Q: What does DFT (LDA) give for WSi (P213)?
A: The formation energy is -0.3 eV per atom.

Q: What does TM give for Nb2SbAu9 (P-3m1) (remark: doubtful: it includes the strain energy of another functional's geometry)?
A: The formation energy is 0.2 eV per atom.

Q: What does WC give for Sr3Ga4 (Immm)?
A: The formation energy is -0.5 eV per atom.

Q: What does RPA@r²SCAN give for KSbS2 (P-3m1)?
A: The formation energy is -0.8 eV per atom.

Task: estimate the DFT-r2SCAN result for Cu2HgIn2Se5 (Cm).
Answer: formation energy -0.5 eV per atom

Q: What does DFT (LDA) give for Pb7SnSe8 (Fm-3m) (remark: doubtful: it includes the strain energy of another functional's geometry)?
A: The formation energy is -0.5 eV per atom.

Task: estimate the DFT-PBEsol result for ReFeCo (P3m1).
Answer: formation energy 0.2 eV per atom

Task: estimate the DFT-PBEsol result for WRu3 (Pm-3m).
Answer: formation energy 0.0 eV per atom

Q: What does PET-OMat-S (machine-learned potential) give for Au2CdSiTe4 (I-4)?
A: The formation energy is -0.1 eV per atom.

Task: estimate the DFT-PBEsol result for In2Al3As3Bi2 (Imm2).
Answer: formation energy -0.1 eV per atom

Q: What does OFR2 give for Pb4SnTe5 (Immm) (remark: doubtful: it includes the strain energy of another functional's geometry)?
A: The formation energy is -0.4 eV per atom.

Q: What does PET-OMAD-S (machine-learned potential) give for KAu2 (Imma)?
A: The formation energy is -0.1 eV per atom.

Task: estimate the DFT-HSE06 result for Ti2W3C2N3 (P-6m2).
Answer: formation energy -0.5 eV per atom

Q: What does PET-OMat-S+D3(BJ) (machine-learned potential) give for KNaS (P4/nmm)?
A: The formation energy is -1.2 eV per atom.

Task: estimate the SCAN result for ordered OsSi0.75Ge0.25 (R3) (remark: doubtful: it includes the strain energy of another functional's geometry).
Answer: formation energy -0.2 eV per atom

Q: What does MACE-MPA-0 (machine-learned potential) give for Ga2B4As3N3 (P3m1)?
A: The formation energy is -0.2 eV per atom.

Q: What does DFT-PBEsol give for Ba2MgSeO6 (Fm-3m)?
A: The formation energy is -2.2 eV per atom.

Task: estimate the DFT-PBEsol result for Pt6ZnGa (Cmmm).
Answer: formation energy -0.3 eV per atom

Q: What does optB88-vdW give for TiVCSi (P-3m1)?
A: The formation energy is -0.7 eV per atom.

Task: estimate the WC result for GeO2 (germanium(IV) oxide) (I-4) (remark: doubtful: it includes the strain energy of another functional's geometry).
Answer: formation energy -1.5 eV per atom
When GeO2 (phase not stated) is measured, the formation enthalpy is -536.8 kJ/mol (298 K).

Task: estimate the SevenNet-0 (machine-learned potential) result for ordered Al0.8Ga0.2N (Immm).
Answer: formation energy -1.1 eV per atom

Q: What does SevenNet-l3i5 (machine-learned potential) give for Rh3Hg2Sb (P-3m1)?
A: The formation energy is -0.1 eV per atom.

Q: What does DFT-HSE06 give for Ca2Rh2Zn (Immm)?
A: The formation energy is -0.5 eV per atom.

Task: estimate the PET-OMAD-S (machine-learned potential) result for GaAl2BN4 (P3m1).
Answer: formation energy -1.0 eV per atom

Q: What does DFT-PBEsol give for HfZrN2 (P4/mmm)?
A: The formation energy is -1.9 eV per atom.

Q: What does DFT-PBEsol give for LaAg2HgSi (I4mm)?
A: The formation energy is -0.4 eV per atom.

Q: What does SevenNet-0 (machine-learned potential) give for BaSr2AlO (P4/mmm)?
A: The formation energy is -1.2 eV per atom.

Task: estimate the DFT (LDA) result for W2Mo2Si7Ge (I4mm) (remark: doubtful: it includes the strain energy of another functional's geometry).
Answer: formation energy -0.4 eV per atom

Q: What does DFT-r2SCAN give for SrCa2Ga4 (Immm)?
A: The formation energy is -0.6 eV per atom.

Task: estimate the DFT-PBEsol result for ordered Hf0.5Ti0.5Ge (R-3m).
Answer: formation energy -0.6 eV per atom

Task: estimate the DFT-PBEsol result for famatinite Cu3SbS4.
Answer: formation energy -0.3 eV per atom
When it is measured, the formation enthalpy is -248 kJ/mol, or -0.321 eV/atom (powder, 298 K, EMF).

Task: estimate the DFT-HSE06 result for BeZn3SeTeS2 (Pmm2).
Answer: formation energy -0.8 eV per atom